DFT results

PbGa2HgBr4 (space group C2/m) | r2SCAN | hole mass (harmonic mean over directions) 0.512 m_e
SiC3O8 (space group C2) | LDA | hole mass (harmonic mean over directions) 1.710 m_e | highest zone-centre vibration of the computed cell 1245 cm⁻¹ | energy of mixing from SiO2 and CO2 in the P41212 structure 27.64 meV/atom
Al3GaSbAs3 (space group P3m1) | r2SCAN | hole mass (harmonic mean over directions) 0.246 m_e
Mg6HgO7 (space group Immm) | PBEsol | hole mass (harmonic mean over directions) 2.357 m_e | shear modulus (Hill average) 83.96 GPa | Young's modulus (Hill average) 213.0 GPa | Poisson's ratio (Hill average) 0.268 | longitudinal speed of sound in a polycrystal 7.048 km/s
CdRb2Cs2P2 (space group R-3m) | SCAN | hole mass (harmonic mean over directions) 1.387 m_e
TaRbSCl4 (space group C2) | r2SCAN+D3(BJ)+SOC (remark: doubtful) | hole mass (harmonic mean over directions) 2.890 m_e
PbCd3STe3 (space group P3m1) | LDA | hole mass (harmonic mean over directions) 0.329 m_e
NaLiLaYTe4 (space group P2/m) | TASK | hole mass (harmonic mean over directions) 0.751 m_e
GaBa2K2BO6 (space group Cm) | HLE16 (remark: doubtful) | hole mass (harmonic mean over directions) 9.069 m_e
MgTiIrGa (space group F-43m) | r2SCAN | hole mass (harmonic mean over directions) 0.678 m_e | shear modulus (Hill average) 63.78 GPa | Young's modulus (Hill average) 169.2 GPa | elastic constant C11 195.6 GPa | elastic constant C12 146.0 GPa
Zn2CdBe3Se6 (space group P3m1) | PBEsol | hole mass (harmonic mean over directions) 0.439 m_e | shear modulus (Hill average) 31.16 GPa | Young's modulus (Hill average) 80.88 GPa | elastic constant C11 105.4 GPa | elastic constant C12 44.29 GPa
NaRbCsP (space group P63mc) | r2SCAN (remark: doubtful) | hole mass (harmonic mean over directions) 1.340 m_e
CuYSe2 (space group R-3m) | PBEsol+U | hole mass (harmonic mean over directions) 0.430 m_e | elastic constant C11 58.81 GPa | elastic constant C12 26.98 GPa | elastic constant C13 44.44 GPa | elastic constant C33 155.6 GPa
HHgOF (space group Pnma) | rMGGAC | hole mass (harmonic mean over directions) 1.485 m_e
cadmium metaphosphate (space group P-31m) | LDA | hole mass (harmonic mean over directions) 1.336 m_e
Zn4CdSTe4 (space group I-4) | PBEsol | hole mass (harmonic mean over directions) 0.212 m_e | shear modulus (Hill average) 23.09 GPa | Young's modulus (Hill average) 60.38 GPa | elastic constant C11 77.90 GPa | elastic constant C12 36.28 GPa
Zn5CdTe6 (space group R3m) | PBEsol | hole mass (harmonic mean over directions) 0.258 m_e | shear modulus (Hill average) 21.61 GPa | Young's modulus (Hill average) 56.39 GPa | elastic constant C11 78.57 GPa | elastic constant C12 35.31 GPa
ScAg2F5 (space group Immm) | r2SCAN (remark: doubtful) | hole mass (harmonic mean over directions) 2.971 m_e
SrGa2O4 (space group C2) | PBEsol | hole mass (harmonic mean over directions) 1.224 m_e | shear modulus (Hill average) 34.49 GPa | Young's modulus (Hill average) 88.63 GPa | Poisson's ratio (Hill average) 0.285 | longitudinal speed of sound in a polycrystal 4.892 km/s
LiAlSe2 (space group P-4m2) | vdW-DF-C09 (remark: doubtful) | hole mass (harmonic mean over directions) 0.979 m_e
CdBeSi2As4 (space group I-4) | PBEsol | hole mass (harmonic mean over directions) 0.192 m_e | shear modulus (Hill average) 42.46 GPa | Young's modulus (Hill average) 106.8 GPa | elastic constant C11 113.5 GPa | elastic constant C12 52.38 GPa
SnSrAu2Cl6 (space group R-3) | r2SCAN+D3(BJ) | hole mass (harmonic mean over directions) 2.384 m_e | highest zone-centre vibration of the computed cell 242.4 cm⁻¹
Cd4Bi6O13 (space group Amm2) | r2SCAN | hole mass (harmonic mean over directions) 1.579 m_e
Sr2SeI2 (space group P-3m1) | vdW-DF2 | hole mass (harmonic mean over directions) 0.734 m_e | shear modulus (Hill average) 8.65 GPa | Young's modulus (Hill average) 22.18 GPa | elastic constant C11 37.55 GPa | elastic constant C12 11.36 GPa
bismuth tin oxide (space group C2/m) | PBEsol | hole mass (harmonic mean over directions) 1.502 m_e
Ba3Br2Cl4 (space group Amm2) | PBEsol (remark: doubtful) | hole mass (harmonic mean over directions) 1.093 m_e
Na2YSbS4 (space group P2/m) | LDA | hole mass (harmonic mean over directions) 0.407 m_e
Zn2Cd2MgSe5 (space group R3m) | PBEsol | hole mass (harmonic mean over directions) 0.265 m_e | shear modulus (Hill average) 18.39 GPa | Young's modulus (Hill average) 49.59 GPa | elastic constant C11 79.51 GPa | elastic constant C12 43.14 GPa
Mo2ZnCaO8 (space group I-4) | r2SCAN (remark: doubtful) | hole mass (harmonic mean over directions) 2.052 m_e
ordered Sn0.25Ge0.125Si0.625 (space group Pmm2) | r2SCAN (remark: doubtful: the gap is so narrow that the bands may be inverted) | hole mass (harmonic mean over directions) 0.154 m_e
CoCsO2 (space group P4/nmm) | r2SCAN+rVV10 (remark: not the ground state; doubtful: it relaxed to a cell whose proportions differ from the given one's by over 8%) | hole mass (harmonic mean over directions) 1.663 m_e | largest spin moment on one atom 2.793 μB; vs observed: CoCsO2 (Cmce): ordered moment 2.628 μB (for Co, 300 K, neutron powder diffraction)
Pb6S5Te (space group C2/m) | r2SCAN (remark: doubtful) | hole mass (harmonic mean over directions) 0.148 m_e